Simulation summary

Fe3Cu3Al2 (R-3m)
functional: GGA-PBEsol
E_f: -0.05 eV per atom

Co₄Al₃Fe (Im-3m, cubic)
functional: PET-OMat-S (machine-learned potential)
E_f: -0.46 eV per atom

Co3Pd (Imm2)
functional: GGA-PBEsol
E_f: 0.08 eV per atom

CuPt-type InGaAs₂
functional: PET-OMat-S (machine-learned potential)
E_f: -0.26 eV per atom

MnCoFeNi5 (P4/mmm)
functional: r²SCAN
remark: doubtful: it includes the strain energy of another functional's geometry
E_f: -0.05 eV per atom

Hf₃TiO₈ (Immm, orthorhombic)
functional: GGA-PBEsol
E_f: -3.49 eV per atom

titanium monosilicide (TiSi) (Cmmm, orthorhombic)
functional: GGA-PBE
E_f: -0.54 eV per atom
experiment: TiSi (orthorhombic, Pnma): formation enthalpy -39.2 kcal/mol, or -0.85 eV/atom

B-tantalum pentoxide (C2/c, monoclinic)
functional: WC
remark: doubtful: it includes the strain energy of another functional's geometry
E_f: -3.06 eV per atom
experiment: Ta2O5 (phase not stated): formation enthalpy -489 kcal/mol (298 K)

SnGeBiSb₃Te₈ (Pm, monoclinic)
functional: SCAN
remark: doubtful: it includes the strain energy of another functional's geometry
E_f: 0.01 eV per atom

NaCrSe₂ (R-3m, rhombohedral)
functional: DFT-LDA
remark: doubtful: it includes the strain energy of another functional's geometry
E_f: -0.75 eV per atom

YRu2P2 (I4/mmm)
functional: r2SCAN+SOC
remark: doubtful: it includes the strain energy of another functional's geometry
E_f: -1.14 eV per atom

thortveitite-type scandium disilicate
functional: SevenNet-0 (machine-learned potential)
E_f: -3.21 eV per atom

WMoS4, sheet
functional: rSCAN
remark: doubtful: it includes the strain energy of another functional's geometry
E_f: -0.79 eV per atom

Hf₃CoRu₂B₃ (Amm2, orthorhombic)
functional: SevenNet-0 (machine-learned potential)
E_f: -0.72 eV per atom

WMoSi₄ (C2/m, monoclinic)
functional: GGA-PBE
E_f: -0.41 eV per atom

A-type lutetium oxide (P-3m1, trigonal)
functional: MACE-MPA-0 (machine-learned potential)
E_f: -3.77 eV per atom
experiment: Lu2O3 (Ia-3): formation enthalpy -1880 kJ/mol, or -3.897 eV/atom

CuGaI₄ (C2/m, monoclinic)
functional: PET-OMat-S+D3(BJ) (machine-learned potential)
E_f: -0.53 eV per atom

GeSn₂N₄ (Pm, monoclinic)
functional: GGA-PBE
E_f: 0.27 eV per atom

Sn₂GeSiC₂N₈ (Pm, monoclinic)
functional: GGA-PBE
E_f: 0.41 eV per atom

ε-indium monoselenide (P-6m2, hexagonal), two-dimensional (2D) nanosheet, 1 layer
functional: PET-MAD-S 1.6+D3(BJ) (machine-learned potential)
E_f: -0.61 eV per atom

KCrS2 (R-3m)
functional: GGA-PBEsol
E_f: -0.97 eV per atom

BiSbS3 (P21/m), sheet, 1 layer
functional: PBE+D3(BJ)
E_f: -0.36 eV per atom

griceite (lithium fluoride)
functional: r²SCAN
E_f: -3.17 eV per atom
experiment: formation enthalpy -616.9 kJ/mol (298 K, NIST-JANAF thermochemical tables)

Mg4CdS5 (I-4m2)
functional: PW91
remark: doubtful: it includes the strain energy of another functional's geometry
E_f: -1.33 eV per atom